Simulation summary

Ga8B4AsPSb10 (space group No. 8) | PET-OMAD-S (machine-learned potential) | bulk modulus B0: 64 GPa
AgAuCu4 (space group C2/m), -1% uniaxial strain along [010] | DFT-PBEsol | electronic DOS in a window of about ±0.4 eV centered on the Fermi energy: 0.282 states/eV per atom | strain energy per atom: 0.226 meV per atom | tension-positive uniaxial stress: -0.613 GPa
Sc5Ag4Cd (space group No. 123) | DFT-r2SCAN | G_Hill: 36.25 GPa | modulus of elasticity (Hill average): 95.15 GPa | elastic tensor component C11: 118.1 GPa | elastic tensor component C12: 67.86 GPa | elastic tensor component C13: 71.07 GPa | elastic tensor component C33: 105.4 GPa
C8H6Te2 (space group No. 14), at 0.5 GPa | DFT (LDA) | computed Eg (direct): 1.902 eV
MnGa4 (space group No. 229), +2% biaxial strain in the (110) plane, other dimensions held | DFT-r2SCAN (remark: not the ground state) | electronic DOS in a window of about ±0.2 eV centered on the Fermi energy: 0.296 states/eV per atom | DOS spin polarization near EF: 73.48 % | maximum local spin moment: 1.242 Bohr magnetons | orbital magnetic moment of the most magnetic element: -0.005 Bohr magnetons | strain energy per atom: 9.689 meV per atom | direction-averaged in-plane stress σip (positive for tension): 4.344 GPa; vs experimental value: MnGa4 (Im-3m): ordered moment 0.8 μB (for Mn, at 1.5 K, by neutron powder diffraction, on a polycrystal)
HfFeIr2Co2Ga2 (space group No. 115) | mBEEF | magnetic moment per atom: 0.74 μB per atom
LuAlSi2 (space group P-3m1) | DFT-PBEsol | density: 5.853 g/cm3 | average nearest-neighbor distance: 2.546 Å | lattice constant a: 4.103 Å | cell length c: 10.05 Å | average Lu-site bond length (12 nearest neighbors): 3.028 Å
Al4Ni3Ag (space group No. 115), +1.6% uniaxial strain along [001] | DFT-r2SCAN | volume: 13.3 Å³ per atom
LuGaCl6 (space group No. 5) | rev-vdW-DF2 | computed band gap: 3.31 eV
Mo2CrRuN4 (space group No. 156), P3m1 order with 4% unlike pairs | PBEsol+DMFT | maximum PM-phase persistent d-shell moment: 1.274 Bohr magnetons | maximum instantaneous local moment of a d shell: 2.189 Bohr magnetons | quasi-particle mass in units of the bare band mass: 1.897
TiPt3Cu2 (space group Cmmm) | PET-OMAD-S (machine-learned potential) | bulk modulus B0: 207 GPa
Mg2CdZnTe4 (space group No. 121), +2% biaxial strain in the (001) plane | M08-SO | computed band gap: 3.45 eV